formula & symmetry & system & measured & method & remark & magnetic moment [μB per atom] \\
\hline
spinel Ni2GeO4 & - & at 7.5 GPa & - & WC & - & 0.57 \\
Pt5NiZn4 & P4/mmm & - & - & PBEsol+SOC & - & 0.09 \\
Cr2SnC & R3m & - & - & HISS & - & 1.63 \\
GdNiBi2 & P4/nmm & - & - & PBEsol & - & 1.75 \\
Ni4Si & P4/nmm & on the lattice of Pt4Si & - & PBEsol & - & 0.23 \\
Mn3Co4Pb & P4/mmm & on the lattice of Mn3Co4Ge & - & SOGGA & - & 1.62 \\
MnTiVS4 & Cm & - & - & r²SCAN & - & 0.47 \\
TiMnAg6 & P4/mmm & on the lattice of TiMnPd6 & - & BEEF-vdW & - & 0.78 \\
CaRhCoP2 & I-4m2 & at 12 GPa & - & r²SCAN & - & 0.20 \\
Zr2FeRh & Fm-3m & - & - & mBEEF & - & 0.27 \\
mu-Nb6Co7 & - & at 10 GPa & - & PBEsol & - & 0.04 \\
CrAu5 & C2/m & +1% uniaxial strain along [001] & - & BEEF-vdW & - & 0.00 \\
TiW2CuCo8 & P3m1 & - & - & r²SCAN & - & 1.11 \\
HfFe4Al8 & I4/mmm & at 5 GPa & - & PBEsol & - & 0.34 \\
IrNi3Ag4 & R3m & - & - & N12 & - & 0.11 \\
PbCo2F6 & P-31m & - & - & r²SCAN & - & 0.67 \\
MnTiSb2 & P-3m1 & spins parallel & - & MS-B86bl & - & 1.06 \\
FeAg2CuO4 & P2/m & +4.5% shear strain between [010] and [001] & - & r²SCAN & - & 0.36 \\
MnNbSe3 & P21/m & - & - & HSE06 & - & 0.00 \\
TiCrAl6 & P4/mmm & - & - & optB88-vdW+SOC & - & 0.17 \\
RbKMnF6 & F-43m & spins parallel & - & HSE06 & - & 0.33 \\
Co4RhNiAl6 & Imm2 & +1% uniaxial strain along [001], other dimensions held & - & HSE06 & - & 0.30 \\
HgCoC4N4Se4 & I-4 & +1.6% biaxial strain in the (001) plane & - & PBEsol & doubtful: it relaxed to a cell whose proportions differ from the given one's by over 8% & 0.21 \\
AgCrP2S6 & P2/c & - & - & rev-vdW-DF2 & not the ground state & 0.30 \\
Rb3ErV2O8 & P-3m1 & +1.2% biaxial strain in the (11-20) plane & - & HSE06 & not the ground state & 0.21 \\
VPtSe2Te2 & - & nanosheet, on the lattice of TaPtSe2Te2 & - & optB86b-vdW & - & 0.15 \\
MnRu2Zn & R-3m & - & - & PBEsol & - & 0.00 \\
Co2B & I4/mcm & -0.5% uniaxial strain along [110] & Co2B (I4/mcm): net moment 0.54 μB/atom (at a low temperature, by magnetometry, on a single crystal) & SOGGA11 & - & 0.66 \\
double perovskite Ca2CoTeO6 & - & spins alternating (001) planes & - & HSE06 & - & 0.00 \\
RuPtCoAl3 & P4mm & -3% biaxial strain in the (001) plane & - & PBEsol & - & 0.03 \\
Sr2RuMnO6 & I4/m & - & - & PBEsol & not the ground state & 0.37 \\
TiFe2In & P4/mmm & - & - & WC & doubtful & 0.29 \\